MACE-MPA-0 (machine-learned potential) gives TiHf2NbS8 (Cmm2, no. 35) a bulk modulus K of 84 GPa.
PET-OMat-S+D3(BJ) (machine-learned potential) gives CaRh2O4 (Fd-3m, no. 227) (+1.5% [001]/[110] shear strain) an energy difference ΔE with respect to the unstrained lattice of 0.336 meV/atom and a shear stress σs of 0.617 GPa.
PBEsol predicts that NbHfCN (R3m, no. 160) (at the lattice parameters of VHfCN) has an average nearest-neighbor distance of 2.159 Å and an average distance from the Nb site to its 6 nearest neighbors of 2.159 Å.
PET-OMat-S (machine-learned potential) gives Al6InN7 (R-3m) a formation energy of -0.99 eV atom⁻¹.
PBEsol gives ReCoGe2 (P21, no. 4) (remark: doubtful) a N(E) within ~0.2 eV of EF of 0.430 states/eV per atom.
MACE-MPA-0 (machine-learned potential) predicts that Zn3Sb2P4 (P-43m, no. 215) has a lowest zone-center optical phonon frequency (negative if imaginary) of 54.57 cm^-1.
revPBE gives WFe (Cmmm, no. 65) (ε_[001] = -2%, uniaxial) a magnetic moment per atom of 0.00 μB per atom.
LDA predicts that Ca2OS (P-4m2, no. 115) has a theoretical minimum vertical band gap of 2.267 eV.
PBEsol gives LiCaMg2 (P4/mmm, no. 123) an average volume per atom of 25.2 A^3/atom.
PBEsol gives NaLiSc2Hf4O12 (Pm, no. 6) a theoretical minimum vertical band gap of 4.053 eV.
SevenNet-0+D3(BJ) (machine-learned potential) gives AlN (P63/mmc, no. 194) an average volume per atom of 8.0 A^3/atom. When AlN (P63mc) is measured, the volume is 10.43 Å³/atom (diffraction).
PET-OMat-S (machine-learned potential) gives TiNb2N3 (I4/mmm, no. 139) (remark: without LO-TO splitting) a highest Γ-point phonon frequency of 539 cm^-1.
PBE gives LaSbRu2O6 (R32, no. 155) (remark: doubtful: it includes the strain energy of another functional's geometry) a formation energy of -1.50 eV atom⁻¹.
PBE predicts that Zr2CN (C2/m, no. 12) (biaxially strained by +3.6% in the (001) plane) has a N(E) within ~0.2 eV of EF of 0.280 states/eV per atom, an energy difference ΔE with respect to the unstrained lattice of 47.88 meV/atom and a half-trace of the in-plane stress tensor (compression negative) of 15.86 GPa.
PBEsol gives BaAl2ZrO6 (I-42m, no. 121) a formation energy of -3.05 eV atom⁻¹.
HSE06@PBE gives ordered Ga0.75Al0.25N (P3m1, no. 156) (biaxially strained by -2.4% in the (10-10) plane) a theoretical bandgap energy of 3.85 eV. In experiments on Ga0.75Al0.25N (alloy, amorphous), the optical gap is 4.1 eV (film, from transmission cutoff near 300 nm, UV-visible transmission).